Simulation summary

Formula; Space group; Case; Theory; Remark; Result; experiment
Ba2ZrTiO6; Fm-3m; +1.5% uniaxial strain along [110]; AM05; -; orientationally averaged effective hole mass (harmonic average) 1.165 m0; -
monoclinic magnesium metavanadate (MgV2O6); C2/m; -; WC; -; orientationally averaged effective hole mass (harmonic average) 3.131 m0; -
monoclinic WCrO6; P21/m; biaxially strained by +2% in the (001) plane; rev-vdW-DF2; -; "orientationally averaged effective hole mass (harmonic average) 1.907 m0; strain energy per atom 5.191 meV atom⁻¹; mean biaxial stress (tension positive) 3.430 GPa"; -
rhombohedral CdCu3SnSiO8; R3m; -; r2SCAN+D3(BJ)-ATM; doubtful; orientationally averaged effective hole mass (harmonic average) 2.634 m0; -
Y3TaO7; Cmcm; on the lattice of Sc3TaO7; r2SCAN+rVV10; -; orientationally averaged effective hole mass (harmonic average) 1.995 m0; -
wurtzite indium(III) phosphide; P63mc; -; DFT (PBEsol); -; orientationally averaged effective hole mass (harmonic average) 0.142 m0; InP (P63mc): hole mass 0.81 m_e (nanostructure, along c, magneto-photoluminescence up to 29 T)
SbB2N3; P63/mcm; -; rev-vdW-DF2; -; "orientationally averaged effective hole mass (harmonic average) 1.170 m0; shear modulus (VRH average) 71.80 GPa; E_VRH 185.5 GPa; c11 571.2 GPa; c12 268.8 GPa"; -
orthorhombic HfSn3O8; Cmmm; at a pressure of 3 GPa; SCAN; -; orientationally averaged effective hole mass (harmonic average) 0.979 m0; -
Pb2ZrTiO6; Pmm2; -; r2SCAN meta-GGA; doubtful; orientationally averaged effective hole mass (harmonic average) 0.537 m0; -
tetragonal lithium hydroxide (LiOH); P4/nmm; biaxially strained by -1% in the (001) plane; r2SCAN+D4; -; "orientationally averaged effective hole mass (harmonic average) 1.861 m0; strain energy per atom 0.611 meV atom⁻¹; mean biaxial stress (tension positive) -0.870 GPa"; -
orthorhombic LiAlTi2O6; Pmm2; -; DFT-LDA; doubtful; orientationally averaged effective hole mass (harmonic average) 3.565 m0; -
tetragonal Pb2TiSnO6; P4/mmm; same cell size and shape as Ca2TiSnO6; mBJ; doubtful; orientationally averaged effective hole mass (harmonic average) 0.556 m0; -
monoclinic ordered GeSe0.5Te0.5; Cm; biaxially strained by -2% in the (010) plane; GLLB-SC; -; orientationally averaged effective hole mass (harmonic average) 0.208 m0; -
rhombohedral Cs4ZrGeCl12; R-3m; -; DFT (PBEsol); doubtful; orientationally averaged effective hole mass (harmonic average) 2.430 m0; -
tetragonal ordered ZnS0.8Se0.2; I-4m2; biaxially strained by +2.4% in the (001) plane; mBJ; -; orientationally averaged effective hole mass (harmonic average) 0.644 m0; -
indium monosulfide (InS); -; two-dimensional (2D) nanosheet; DFT-LDA; -; orientationally averaged effective hole mass (harmonic average) 0.537 m0; -
rhombohedral LaGa3B4O12; R32; -; DFT (PBE); doubtful; orientationally averaged effective hole mass (harmonic average) 3.323 m0; -
monoclinic ordered Ga1.5Al0.5O3; Cm; -; RPBE; -; orientationally averaged effective hole mass (harmonic average) 3.431 m0; -
tetragonal Sr2TiSnO6; I4/m; same cell size and shape as Sr2ZrSnO6; r2SCAN meta-GGA; doubtful; orientationally averaged effective hole mass (harmonic average) 1.772 m0; -
Pb2HfTiO6; P4mm; -; r2SCAN meta-GGA; -; orientationally averaged effective hole mass (harmonic average) 0.544 m0; -
cubic ordered BaHf0.25Zr0.75O3; Im-3m; biaxially strained by +1% in the (001) plane; DFT-LDA; doubtful; orientationally averaged effective hole mass (harmonic average) 1.155 m0; -
monoclinic ordered SnGe0.5Si1.5N4; Pm; biaxially strained by -3% in the (001) plane; DFT (PBEsol); doubtful; orientationally averaged effective hole mass (harmonic average) 2.151 m0; -
tetragonal KLiTe; P4/nmm; under biaxial strain of +3% in the (001) plane, other dimensions fixed; DFT (PBEsol); doubtful; orientationally averaged effective hole mass (harmonic average) 0.628 m0; -
tetragonal Cs2SiCl2F4; I4/mmm; under biaxial strain of +1% in the (110) plane, other dimensions fixed; DFT (PBEsol); -; "orientationally averaged effective hole mass (harmonic average) 2.281 m0; strain energy per atom -0.119 meV atom⁻¹; mean biaxial stress (tension positive) 0.248 GPa"; -
tetragonal KMgSb; P4/nmm; biaxially strained by -1.5% in the (001) plane; DFT-LDA; doubtful; orientationally averaged effective hole mass (harmonic average) 0.482 m0; -
tetragonal K3NbO8; I-42m; -; r2SCAN meta-GGA; doubtful; orientationally averaged effective hole mass (harmonic average) 3.868 m0; -
monoclinic Pb3ZrTi2O9; Pm; biaxially strained by +1.2% in the (001) plane; DFT (PBE); -; orientationally averaged effective hole mass (harmonic average) 0.519 m0; -
cubic potassium hexachlorotellurate; -; at a pressure of 2 GPa; DFT (PBEsol); -; orientationally averaged effective hole mass (harmonic average) 1.488 m0; -
orthorhombic Te2V2O9; Fdd2; -; r2SCAN meta-GGA; doubtful; orientationally averaged effective hole mass (harmonic average) 2.715 m0; -
ScInN2; R-3m; -; WC; -; orientationally averaged effective hole mass (harmonic average) 0.402 m0; -
Sc3In2N5; I4/mmm; -; revPBE; -; orientationally averaged effective hole mass (harmonic average) 0.549 m0; -
monoclinic ordered HfGe0.5Si0.5O4; C2; -; DFT (PBEsol); doubtful; orientationally averaged effective hole mass (harmonic average) 2.485 m0; -